Simulation summary

CsBaAu4 (P6/mmm)
functional: r²SCAN
net spin moment: 0.00 μ_B/atom

sodium hydroxide (Cmc2_1)
functional: r²SCAN
computed bandgap energy: 4.26 eV

NbReO6 (P21), (001) surface
functional: band alignment in G0W0 (on r²SCAN's bands)
G₀W₀ ionisation potential (IP): 8.58 eV
G0W0 electron affinity of the most stable surface: 5.87 eV

Zr4AuN2 (I4/mmm)
functional: r²SCAN
V/N: 16.0 Å³ per atom

Li2TeO4 (P-1)
functional: r²SCAN
V/N: 10.8 Å³ per atom
experiment: Li2TeO4 (P4122): volume 10.82 Å³/atom (diffraction)

trisodium vanadate (R3c)
functional: r²SCAN
V/N: 13.9 Å³ per atom

Ca2PtAu (110) surface (Fm-3m)
functional: r²SCAN
surface energy σ: 0.75 J/m²

Mo2CuAl5 (P4_2/nnm)
functional: r²SCAN
V/N: 14.4 Å³ per atom

Si: silicon with 1 B added and 4 Si removed, in charge state −2, structure 88e79d
functional: r²SCAN
ΔE vs. initial structure: -0.70 eV

Na3TaTe4 (I-43m)
functional: r²SCAN+rVV10
net spin moment: 0.00 μ_B/atom

NaSrMgAg (P4/nmm)
functional: r²SCAN
volumetric mass density: 3.24 g cm⁻³
energy above the lowest-energy combination of other phases: 21 meV/atom
cohesive energy Ec: 2.02 eV/atom
D(EF): 0.56 per eV per atom

CoCuGa2 (Fm-3m)
functional: r²SCAN
formation energy from the elements: -0.04 eV/atom

Ga3InAs4 at +1% strain
functional: golden rule with model ε(q) on k·p from HSE with spin-orbit coupling, exact exchange interpolated by composition
log₁₀ of the direct e-e-h Auger–Meitner coefficient Cn: -30.60 cm⁶/s

ScGa2 (Imma)
functional: PBE
net spin moment: 0.00 μ_B/atom

B4AsP3 (P-43m)
functional: r²SCAN
rigidity modulus: 163 GPa
Young modulus: 367 GPa

KBrF6 (R-3m)
functional: HSE06
computed minimum direct energy gap: 5.03 eV

ThO (Fm-3m), (331) surface
functional: r²SCAN+rVV10
surface energy σ: 1.58 J/m²

Be2P2Se6 (P-1)
functional: HSE06+D3
computed bandgap energy: 1.73 eV

ZrGa2 (I4/mmm), (001) surface
functional: r²SCAN
work function Φ: 4.00 eV

TlHfTeSe (P3m1)
functional: r²SCAN+rVV10
net spin moment: 0.00 μ_B/atom

Ba4Bi2Sb2O11 (Pm)
functional: r²SCAN
formation energy from the elements: -2.16 eV/atom

MgO: MgO with 1 C and 2 H added, and 1 Mg removed, in charge state +2, structure 3c30a8
functional: PBEsol
ΔE vs. initial structure: -5.62 eV

Na2La2Ti3O10 (I4/mmm)
functional: r²SCAN
volumetric mass density: 4.94 g cm⁻³
energy above the lowest-energy combination of other phases: 3 meV/atom
cohesive energy Ec: 6.38 eV/atom

Zn3BeS4 (R3m)
functional: HSE06
computed bandgap energy: 3.88 eV

BaNiAs (001) surface (Pnma), without spin polarization
functional: r²SCAN
surface energy σ: 0.54 J/m²

Rh3Ag/Rh(111) system at a strain of +2% and a temperature of 150 °C
functional: PBE
mean d-band energy: -1.74 eV
lowest swap energy with the first subsurface layer: 0.76 eV
ΔE_ads(CO): -2.07 eV
C–O stretching wavenumber of CO adsorbed at a top site: 2013 cm^-1

BaNi2Si2 (I4/mmm)
functional: r²SCAN+rVV10
V/N: 19.2 Å³ per atom
experiment: BaNi2Si2 (Cmcm): volume 19.70 Å³/atom (diffraction)

Zr6N7 (C2/m)
functional: r²SCAN
net spin moment: 0.00 μ_B/atom

ScCF (C2/m)
functional: r²SCAN+rVV10
volumetric mass density: 3.17 g cm⁻³
energy above the lowest-energy combination of other phases: 197 meV/atom
cohesive energy Ec: 6.35 eV/atom
D(EF): 0.16 per eV per atom

Rh7Zn4P6 (Im-3m)
functional: r²SCAN
formation energy from the elements: -0.55 eV/atom

GeSi alloy (Si fraction: 46%, dopant: Ga, doping level: 10^19.6/cm³, growth temperature: 750 °C)
functional: HSE (25% exact exchange in Si, 33% in Ge)
acceptor depth: 0.0289 eV

BaAuSn3 (100) surface (I4mm)
functional: PBE
surface energy σ: 0.45 J/m²